Calculated properties

## SrPoO3·H2O in P21/c
r2SCAN+rVV10 results
volume: 13.4 Å³ per atom

## Cu2Mg3Y in P63/mmc
r2SCAN results
volume: 19.4 Å³ per atom

## CoCrTi in Imma
r2SCAN results
volume: 12.9 Å³ per atom

## Cr2Ga4Sc in I4/mmm
r2SCAN results
volume: 15.8 Å³ per atom

## Th6CoTl2 in P-62m
r2SCAN results
volume: 28.6 Å³ per atom

## Cl6Cs2SnZn in Fm-3m
r2SCAN+rVV10 results
volume: 28.7 Å³ per atom

## AuCe2P3 in Pnma
r2SCAN results
volume: 21.9 Å³ per atom
experiment: volume = 21.90 Å³/atom (diffraction)

## KCuTe in P-6m2
r2SCAN+rVV10 results
volume: 28.1 Å³ per atom
experiment: KCuTe (P63/mmc): volume = 28.57 Å³/atom (diffraction)

## F10HSSb in P21/c
r2SCAN+rVV10 results
volume: 12.8 Å³ per atom
experiment: volume = 13.96 Å³/atom (130 K, diffraction)

## double perovskite FeLaNaO6W
r2SCAN+U results
volume: 12.3 Å³ per atom

## BiGeO5Yb in Pbca
r2SCAN results
volume: 13.8 Å³ per atom
experiment: volume = 13.94 Å³/atom (295 K, diffraction)

## La2Sn3 in P-1
r2SCAN results
volume: 30.2 Å³ per atom

## Cr2Ni3Rh4 in C2/m
r2SCAN results
volume: 12.7 Å³ per atom

## InGaAl2Br8 in P-3m1
r2SCAN+rVV10 results
volume: 38.7 Å³ per atom

## N9OP in P21/c
r2SCAN+rVV10 results
volume: 13.5 Å³ per atom
experiment: volume = 14.06 Å³/atom (140 K, diffraction)

## MgNi5Sb in P4/mmm
r2SCAN results
volume: 13.3 Å³ per atom